{"formula": "Cd2HgZnS4", "sg": "#156", "case": "ε = -3% along [11-20], all other strain components zero", "xc": "PBE+D3", "calculated minimum vertical band gap [eV]": 0.689}
{"formula": "CoMgAl4O8", "sg": "#216", "xc": "PBEsol", "calculated Eg [eV]": 0.84}
{"formula": "Sc4Al3Ru", "sg": "#229", "xc": "PBE", "average volume per atom [Å³ per atom]": 18.6}
{"formula": "BN", "sg": "P-6m2", "xc": "non-SCC DFTB+LJ (tight binding)", "remark": "doubtful: it includes the strain energy of another functional's geometry", "structural energy difference relative to the P63/mmc form [meV atom⁻¹]": 5.53}
{"formula": "TiO2", "sg": "Fd-3m", "case": "+2.25% biaxial strain in the (001) plane, other dimensions held", "xc": "Buckingham (force field)", "strain energy Es [meV atom⁻¹]": 12.53, "average in-plane normal stress (+ tensile, − compressive) [GPa]": 3.345}
{"formula": "ZnGePAs", "sg": "I212121", "case": "-2% uniaxial strain along [010]", "xc": "PBE+D3(BJ)", "calculated minimum vertical band gap [eV]": 0.532}
{"formula": "Cs2AuSbI6", "sg": "#123", "xc": "PBEsol", "formation energy per atom [eV atom⁻¹]": -0.92}
{"formula": "TaZrSi2", "sg": "#166", "case": "using the TaNbSi2 cell parameters", "xc": "r²SCAN", "calculated Eg [eV]": 0.00}
{"formula": "Al4P3As", "sg": "R3m", "xc": "PBE+D3(BJ)", "elastic stiffness c13 [GPa]": 42.82, "elastic stiffness c33 [GPa]": 165.9, "elastic stiffness c44 [GPa]": 41.01, "ν_VRH": 0.265, "HV (empirical estimate) [GPa]": 7.054, "speed of sound (longitudinal, polycrystalline) [km s⁻¹]": 7.303}
{"formula": "germanium", "xc": "AM05", "remark": "without LO-TO splitting", "maximum zone-center phonon frequency (no LO-TO splitting) [1/cm]": 284, "lab value": "highest zone-centre phonon 300 cm⁻¹ (at room temperature, by Raman spectroscopy, on intrinsic Ge)"}
{"formula": "Al4P3N", "sg": "#215", "xc": "PBE", "average volume per atom [Å³ per atom]": 17.7}
{"formula": "Sb2S3", "sg": "C2/m", "xc": "PBE+D3(BJ)", "electron band mass [m₀]": 0.24}
{"formula": "CaTi2O5", "sg": "Pmmn", "case": "at 10 GPa", "xc": "PBE", "average volume per atom [Å³ per atom]": 11.5}
{"formula": "MoSSe", "case": "ultrathin sheet", "xc": "PW91", "remark": "doubtful", "workfunction [eV]": 5.06}
{"formula": "Cd4SeSTe2", "sg": "#6", "case": "-1.2% biaxial strain parallel to (001)", "xc": "PBEsol", "remark": "doubtful: the gap is so narrow that the bands may be crossed or inverted", "calculated minimum vertical band gap [eV]": 0.054}
{"formula": "Fe4Co3Ni", "sg": "Pmm2", "xc": "SevenNet-l3i5 (machine-learned potential)", "incompressibility [GPa]": 114}
{"formula": "GeSSe", "case": "ultrathin sheet", "xc": "PET-MAD-S 1.6 (machine-learned potential)", "lowest q = 0 optical phonon frequency ν_opt (minus sign if imaginary) [1/cm]": 124.2}
{"formula": "SnGe3Si2N8", "sg": "#6", "xc": "PBE+D3(BJ)", "electron band mass [m₀]": 0.31}
{"formula": "Zn5SSe2Te2", "sg": "Imm2", "case": "-1.6% uniaxial strain along [100]", "xc": "r²SCAN", "a-axis lattice constant [Å]": 4.042, "lattice parameter b [Å]": 4.109, "c-axis length [Å]": 29.03, "ρ [g/cc]": 5.318, "average nearest-neighbor distance ⟨dNN⟩ [Å]": 2.468, "shortest center-to-vertex distance in the Te coordination polyhedron [Å]": 2.596}
{"formula": "boron suboxide", "sg": "#166", "case": "+0.8% uniaxial deformation along [1-100]", "xc": "HSE06@PBE", "calculated Eg [eV]": 2.81}
{"formula": "indium nitride", "case": "-0.75% biaxial strain parallel to (0001)", "xc": "PBEsol", "calculated Eg [eV]": 0.00, "lab value": "unstrained InN (P63mc): band gap 0.72 eV"}
{"formula": "Pb2HfSnO6", "sg": "#107", "xc": "PBEsol", "remark": "without LO-TO splitting", "maximum zone-center phonon frequency (no LO-TO splitting) [1/cm]": 801}
{"formula": "GeSi7C8", "sg": "#156", "case": "+0.75% uniaxial deformation along [0001]", "xc": "PBE", "mean ε_trans [%]": -0.063}
{"formula": "ZrTiSi2", "sg": "Pmn21", "case": "-4.5% uniaxial strain along [010]", "xc": "r²SCAN", "remark": "doubtful: the average over energy may be far from the value at the Fermi level itself, and can even change the other way", "mean density of states in a window of roughly ±0.2 eV centred on EF [states/eV per atom]": 0.268}